DFT results

1. C₁₁H₁₀N₂O₆ (space group P1̄, #2): r²SCAN r2SCAN-calculated gap in the absence of spin-orbit effects 2.49 eV
2. C7H8ClNO (space group P21/c): r²SCAN r2SCAN-calculated gap in the absence of spin-orbit effects 2.53 eV
3. Cl₆Cs₂GeZn (space group Fm3̄m, #225): r²SCAN r2SCAN-calculated gap in the absence of spin-orbit effects 2.13 eV
4. C₄N₆Pb (space group Pnma, #62): r²SCAN r2SCAN-calculated gap in the absence of spin-orbit effects 4.07 eV
5. BiCdCl (space group Cm, #8): r²SCAN r2SCAN-calculated gap in the absence of spin-orbit effects 0.64 eV
6. HfRb₃S₈Y₃ (space group R3̄m, #166): r²SCAN r2SCAN-calculated gap in the absence of spin-orbit effects 2.34 eV
7. F₅ORb₃Ti (space group I4mm, #107): r²SCAN r2SCAN-calculated gap in the absence of spin-orbit effects 4.71 eV
8. LiPoO2Br (space group P21/m): r²SCAN r2SCAN-calculated gap in the absence of spin-orbit effects 3.67 eV
9. Br₆CuRb₂Sc (space group Fm3̄m, #225): r²SCAN r2SCAN-calculated gap in the absence of spin-orbit effects 2.03 eV
10. SSeW (space group P3̄m1, #164): r²SCAN r2SCAN-calculated gap in the absence of spin-orbit effects 0.85 eV [experiment: SSeW (P3m1): optical gap 1.9 eV (film, 1 layer, 0 K, photoluminescence)]
11. Cl₂H₆N₂Zn (space group Ima2, #46): r²SCAN r2SCAN-calculated gap in the absence of spin-orbit effects 4.96 eV
12. BiLuO₃ (space group C2/c, #15): r²SCAN r2SCAN-calculated gap in the absence of spin-orbit effects 3.33 eV
13. CO₃Tl (space group R3̄, #148): r²SCAN r2SCAN-calculated gap in the absence of spin-orbit effects 2.16 eV
14. AuF₁₀Nb (space group P1̄, #2): r²SCAN r2SCAN-calculated gap in the absence of spin-orbit effects 2.31 eV
15. C₁₃H₁₅NO₃ (space group P1̄, #2): r²SCAN r2SCAN-calculated gap in the absence of spin-orbit effects 3.43 eV
16. B₄BiO₁₂Sc₃ (space group R32, #155): r²SCAN r2SCAN-calculated gap in the absence of spin-orbit effects 4.32 eV
17. O₆Pb₃S (space group Cmcm, #63): r²SCAN r2SCAN-calculated gap in the absence of spin-orbit effects 3.14 eV
18. C₁₉H₁₈O₂ (space group Cc, #9): r²SCAN r2SCAN-calculated gap in the absence of spin-orbit effects 3.24 eV
19. CsCdGaBr4 (space group P21/m): r²SCAN r2SCAN-calculated gap in the absence of spin-orbit effects 3.16 eV
20. Cs₂MoS₄ (space group Pnma, #62): r²SCAN r2SCAN-calculated gap in the absence of spin-orbit effects 1.98 eV
21. FeNiSb₂Zr₂ (space group R3m, #160): r²SCAN r2SCAN-calculated gap in the absence of spin-orbit effects 1.01 eV
22. Ag₂Cl₅La (space group C2/c, #15): r²SCAN r2SCAN-calculated gap in the absence of spin-orbit effects 3.26 eV
23. C₂₀H₁₂Ag₂O₄ (space group C2/c, #15): r²SCAN r2SCAN-calculated gap in the absence of spin-orbit effects 2.66 eV
24. BiNaO₈Se₂ (space group C2/m, #12): r²SCAN r2SCAN-calculated gap in the absence of spin-orbit effects 3.69 eV
25. Ag₁₄Sn₂Te₉ (space group P1̄, #2): r²SCAN r2SCAN-calculated gap in the absence of spin-orbit effects 0.53 eV
26. MgO₆Rb₂Se₂ (space group R3̄m, #166): r²SCAN r2SCAN-calculated gap in the absence of spin-orbit effects 5.16 eV
27. CaGa₂O₆Sn (space group R3̄, #148): r²SCAN r2SCAN-calculated gap in the absence of spin-orbit effects 3.95 eV
28. CsS3 (space group P-1): r²SCAN r2SCAN-calculated gap in the absence of spin-orbit effects 1.80 eV
29. C₂₄H₂₂N₄O₆ (space group P1̄, #2): r²SCAN r2SCAN-calculated gap in the absence of spin-orbit effects 2.01 eV
30. F₈RbTaTl₂ (space group P2/m, #10): r²SCAN r2SCAN-calculated gap in the absence of spin-orbit effects 3.49 eV
31. Cl₆CsNaPb (space group P312, #149): r²SCAN r2SCAN-calculated gap in the absence of spin-orbit effects 2.23 eV
32. Ir₄LiSb₄Ta₃ (space group I4̄2m, #121): r²SCAN r2SCAN-calculated gap in the absence of spin-orbit effects 0.91 eV